First-principles data

compound; space group; case; theory; remark; IP [eV]; observed
LiInI4O12; -; Ti substituting for I (site 2 of 2) in a sheet, 1 in 8; HISS; doubtful; 8.34; -
cadmium sulfide (CdS); R3m, No. 160; (11-20) surface plane, thickness t = 4.1 Å; HSEsol; -; 6.69; CdS (P63mc): ionisation energy 7.26 eV (photoemission)
Ba2GeO2S2(010); P21/m, No. 11; thickness t = 12.2 Å; r²SCAN; -; 5.87; -
Mo5S3Se7; Cm; sheet, 1 layer; HSE06+D3(BJ); doubtful; 5.95; -
ZrSnS4; Imma; (110) surface, 7.7 Å film; GGA-PBEsol; -; 6.19; -
KFeMo2O8(10-10); P-3m1, No. 164; thickness t = 4.9 Å; HSE12; doubtful: the run may have ended in a false, metastable or unconverged electronic or spin state; 6.55; -
BaLaNO(100); Pca21, No. 29; thickness t = 7.4 Å; HISS; -; 2.67; -
LaH2Cl; -; neutral V_{H} (6-fold site) in a sheet, 72-atom supercell; GGA-PBEsol; -; 4.58; -
RbCuCl3; I4/mmm; (100) surface, 13.6 Å film; DFT-LDA; -; 6.57; -
ordered WSe1.5Te0.5; P2/m, No. 10; sheet, 1L; DFT-LDA; doubtful; 5.47; -
Cd2SPo(110); I-42d, No. 122; thickness t = 4.4 Å; HSE; -; 5.95; -
LaTaN2O; Pbcm; (010) surface, 5.6 Å film; TM; -; 4.41; -
YHSe2; P21/m, No. 11; sheet, 1L; rVV10; -; 6.00; -
CdAt2; P-3m1, No. 164; sheet, 2L; r²SCAN+D3(BJ); -; 6.00; -
Al2MoO6(001); P42/mnm, No. 136; thickness t = 8.6 Å; GGA-PBEsol; -; 5.33; -
Ga2Al2NP3(010); Cm, No. 8; thickness t = 5.5 Å; TASK; -; 5.50; -
Li4BaAs2; R-3m; (10-11) surface, 11.4 Å film; mBEEF; -; 3.34; -
SrTa2O6; P-31m; (11-20) surface, 10.6 Å film; GGA-PBEsol; -; 7.68; -
CdHg2Se2Te(100); Cmc21, No. 36; thickness t = 6.6 Å; r²SCAN+D3(BJ)-ATM; -; 5.77; -
ordered Mg0.2Hg0.4Zn0.4Te(11-20); R3m, No. 160; thickness t = 4.5 Å; AM05; -; 5.39; -
Sr2HfBiO6(010); P21/c, No. 14; thickness t = 11.9 Å; HSE12+SOC; doubtful: this k-mesh is coarse for a metal; 6.15; -
orthorhombic beryllium silicon nitride(100); -; thickness t = 5.0 Å; GGA-PBEsol; -; 5.81; -
GaMoO4F; P4/nmm; (100) surface, 6.8 Å film; HSE; -; 9.40; -
FrTl2Cl3; I4/mmm; (100) surface, 9.4 Å film; rev-vdW-DF2; -; 5.54; -